{"formula": "triclinic As3 Sb1 Si1 Sn1 Zn2", "sg": "P1", "xc": "HSE", "cell volume per atom [Å³ per atom]": 25.0}
{"formula": "La2PdZnAs2O2", "sg": "P-4m2", "case": "+1.6% uniaxial strain along [100], other dimensions held", "xc": "HSEsol+SOC", "DOS within ~0.2 eV of E_F [states/eV per atom]": 0.335, "energy difference ΔE with respect to the unstrained lattice [meV/atom]": 2.356, "applied uniaxial stress (σ > 0 for tension) [GPa]": 2.561}
{"formula": "Hf3RuZn2", "sg": "P4/mmm", "xc": "r²SCAN", "formation energy from the elements [eV per atom]": -0.43}
{"formula": "tetragonal Ge1 Mn1 Sr1", "sg": "P4/nmm", "xc": "GGA-PBEsol", "DOS within ~0.2 eV of E_F [states/eV per atom]": 0.674, "electron spin polarization in an energy window around E_F [%]": -32.64, "maximum site-projected spin moment [Bohr magnetons]": 2.293, "measured": "ordered moment = 3.29 μB (for Mn, at a low temperature, by neutron diffraction)"}
{"formula": "rhombohedral Si1 Ti5", "sg": "R32", "xc": "optB88-vdW", "cell volume per atom [Å³ per atom]": 16.3}
{"formula": "orthorhombic Pb1 S2 Se2 Sn3", "sg": "Cmmm", "xc": "DFT-LDA", "cell volume per atom [Å³ per atom]": 24.9}
{"formula": "monoclinic Al3 Fe2 Ga1", "sg": "C2", "case": "(001) in-plane biaxial strain of -0.5%", "xc": "r²SCAN", "calculated VBM–CBM gap [eV]": 0.33}
{"formula": "orthorhombic Nb5 Ta1", "sg": "Cmmm", "xc": "HISS", "bulk modulus B_0 [GPa]": 192}
{"formula": "orthorhombic Cs1 H1 O1", "sg": "Cmc21", "case": "(001) in-plane biaxial strain of +1.5%", "xc": "GW (G0W0@PBE)", "calculated minimum vertical band gap [eV]": 5.855}
{"formula": "orthorhombic N1 Sc2 Sn1", "sg": "Immm", "xc": "r²SCAN", "formation energy from the elements [eV per atom]": -0.76}
{"formula": "rhombohedral F6 Ga1 Sb1", "sg": "R-3", "xc": "HSE", "remark": "without LO-TO splitting", "highest phonon wavenumber at q = 0 (without LO–TO splitting) [cm-1]": 597}
{"formula": "monoclinic S1 Se2 Te1 Zn4", "sg": "Pm", "xc": "r²SCAN+D4", "reciprocal of the direction-averaged inverse hole effective mass [m_e]": 0.313}